Task: estimate the PET-OMat-S (machine-learned potential) result for TaSbS8 [#89].
Answer: formation energy per atom -0.23 eV per atom

Q: What does PBE give for SrAl2Ga2 [P-3m1]?
A: The formation energy per atom is -0.17 eV per atom.

Q: What does PBEsol give for LiPSe2 [#12] (remark: doubtful: it includes the strain energy of another functional's geometry)?
A: The formation energy per atom is -0.49 eV per atom.

Q: What does PBE give for MoTiCN [#160]?
A: The formation energy per atom is -0.75 eV per atom.

Q: What does PBEsol give for a freestanding sheet of Cd2SeTe?
A: The formation energy per atom is -0.25 eV per atom.

Q: What does LDA give for polar orthorhombic ZrO2 (remark: doubtful: it includes the strain energy of another functional's geometry)?
A: The formation energy per atom is -3.84 eV per atom.
Measurements on ZrO2 (P21/c) find a formation enthalpy of -1101 kJ/mol (at 298.15 K).

Task: estimate the SevenNet-l3i5 (machine-learned potential) result for CaAl2ZrO6 [R32].
Answer: formation energy per atom -3.03 eV per atom

Q: What does LDA give for Al2GaBr9 [#164] (remark: doubtful: it includes the strain energy of another functional's geometry)?
A: The formation energy per atom is -1.02 eV per atom.